BaPtSnSi2 in I4mm, no. 107
functional: r²SCAN
absorption cross section per particle volume (C_abs/V) for a small sphere immersed in water, 400 to 700 nm: 14 μm²/μm³
absorption cross section per particle volume (C_abs/V) for a small sphere immersed in water, 700 to 1350 nm: 6.3 μm²/μm³

BaIn2P2 in R-3m, no. 166
functional: r²SCAN+rVV10 shifted to the HSE06 gap
n_∞: 3.30
ε_∞: 10.9
n(589 nm): 4.01
long-wavelength Δn: 0.262
Δn(589 nm): 0.503
photon energy hν at the 1 per micron onset of direct absorption: 1.00 eV

C15H23NO in C2
functional: r²SCAN+rVV10
V/N: 8.3 Å³/atom

Ti6SiC4 in Cmcm, no. 63
functional: r²SCAN
lightness (L*): 76
a* coordinate in CIELAB color space: 2
yellowness (b*): -1
metric chroma C*_ab: 2

Mg4CoZn in I4/mcm
functional: r²SCAN
average net Bader charge per Mg atom: 1.31 e
average net Bader charge per Co atom: -3.21 e
average net Bader charge per Zn atom: -2.02 e

MgAl2O4 in Pnma, no. 62
functional: r²SCAN shifted to the HSE06 gap
n_∞: 1.68
ε_∞: 2.83
n(589 nm): 1.70
long-wavelength Δn: 0.025
Δn(589 nm): 0.026
V_d: 68
expt.: MgAl2O4 (Fd-3m): electronic permittivity 2.77 (300 K, infrared reflectance); MgAl2O4 (cubic spinel, Fd-3m): refractive index 1.72 (ceramic)

CuMnGaS3 in Cm, no. 8
functional: r²SCAN
effective electron mass in the b direction: 0.23 mₑ
m_e* at 6° from the ab-plane normal: 0.39 mₑ
electron effective mass at 6° from the a axis: 0.81 mₑ

Mg2MnMoO6 in P1
functional: r²SCAN+U
manganese 3d occupation number per atom: 4.9
occupied Mn 3d band centre relative to the VBM: -4.19 eV
molybdenum 4d occupation number per atom: 3.5
occupied Mo 4d band centre relative to the VBM: -5.19 eV
oxygen 2p occupation number per atom: 5.1
occupied O 2p band centre relative to the VBM: -4.02 eV

CsNaCdS2 in I-4m2, no. 119
functional: r²SCAN+rVV10
m*_DOS (electrons): 0.28 mₑ
effective density of states for electrons at room temperature: 3.7e+18 cm⁻³
energy separation between the two lowest conduction bands: 1.67 eV
hole effective mass m_p*: 1.4 mₑ
hole density-of-states effective mass: 1.9 mₑ
effective valence band density of states (300 K): 6.5e+19 cm⁻³

RbCuInBr6 in P1, no. 1
functional: r²SCAN+U+rVV10
indium 5p occupation number per atom: 1.5
bromine 4p occupation number per atom: 5.4
occupied Br 4p band centre relative to the VBM: -1.62 eV

Ti3NiGa2C in Fd-3m, no. 227
functional: r²SCAN
distance between the nearest titanium and carbon atoms: 2.14 angstrom
distance between the nearest nickel and gallium atoms: 2.46 angstrom

NaH6TeO6F in R3, no. 146
functional: r²SCAN+rVV10
electron band mass: 0.71 mₑ

Sr3P2S8 in R-3c
functional: r²SCAN+rVV10
average net Bader charge per Sr atom: 1.58 e
average net Bader charge per P atom: 1.57 e
average net Bader charge per S atom: -0.98 e

CrN in Cmcm, no. 63
functional: r²SCAN
elastic stiffness constant C11: 451 GPa
elastic stiffness constant C12: 128 GPa
elastic stiffness constant C13: 148 GPa
elastic stiffness constant C22: 467 GPa
elastic stiffness constant C23: 149 GPa
elastic stiffness constant C33: 653 GPa

NASICON-type RbHf2(PO4)3
functional: r²SCAN
elastic stiffness constant C11: 174 GPa
elastic stiffness constant C12: 84.6 GPa
elastic stiffness constant C13: 110 GPa
elastic stiffness constant C33: 206 GPa
elastic stiffness constant C44: 85.7 GPa
elastic stiffness constant C14: -15.5 GPa

Ca2UO5 in P21/c
functional: r²SCAN
⟨V_Bader⟩(Ca): 12.3 Å3
⟨V_Bader⟩(U): 14.3 Å3
⟨V_Bader⟩(O): 15.5 Å3

HfIrSn in P-62m, no. 189
functional: r²SCAN
absorption cross section per particle volume (C_abs/V) for a small sphere immersed in water, 400 to 700 nm: 8.3 μm²/μm³
absorption cross section per particle volume (C_abs/V) for a small sphere immersed in water, 700 to 1350 nm: 4.1 μm²/μm³

LiRh3Cd4 in I4/mmm, no. 139
functional: r²SCAN
ε″ (interband, 0.5 eV): 30
ε″ (interband, 0.75 eV): 29
ε″ (interband, 1 eV): 30
ε″ (interband, 1.25 eV): 28
ε″ (interband, 1.5 eV): 25
ε″ (interband, 2 eV): 14

YMgPd5Si2 in P4/mmm, no. 123
functional: r²SCAN
unscreened Drude plasma energy: 3.91 eV
minimum Drude plasma frequency over polarization directions: 2.98 eV
energy of the lowest plasmon mode: 13.30 eV
LSPR quality factor −ε′/ε″ (λ = 633 nm): 0.17
opaque-surface solar absorptance α_sol: 41 %
luminous transmittance of a 10 nm thick film: 19 %

FrAs4O6Cl in P6/mmm, no. 191
functional: r²SCAN+rVV10
formation energy per atom: -1.48 eV per atom

KSrBi in Pnma, no. 62
functional: r²SCAN+rVV10
absolute value of the nuclear quadrupole coupling constant of strontium: 14.9 MHz
highest ν_NQR(Sr): 2.46 MHz
principal component of the electric field gradient at the bismuth site: 5.55 ×10²¹ V/m²
bismuth electric field gradient (EFG) asymmetry parameter: 0.15
absolute value of the nuclear quadrupole coupling constant of bismuth: 56.6 MHz
highest ν_NQR(Bi): 9.42 MHz

DyRh3B in Pm-3m, no. 221
functional: r²SCAN
reflectivity at 450 nm: 63 %
reflectivity at 550 nm: 53 %
reflectivity at 633 nm: 54 %
reflectivity at 650 nm: 54 %

Sc4ZrRu5 in P4/mmm, no. 123
functional: r²SCAN
scandium 3d occupation number per atom: 1.8
mean energy of the filled scandium 3d states measured from the Fermi level: -1.79 eV
zirconium 4d occupation number per atom: 2.9
mean energy of the filled zirconium 4d states measured from the Fermi level: -2.45 eV
ruthenium 4d occupation number per atom: 7.5
mean energy of the filled ruthenium 4d states measured from the Fermi level: -1.76 eV

Sc2NiPt2 in Immm, no. 71
functional: r²SCAN
⟨V_Bader⟩(Sc): 10.8 Å3
⟨V_Bader⟩(Ni): 15.6 Å3
⟨V_Bader⟩(Pt): 24.7 Å3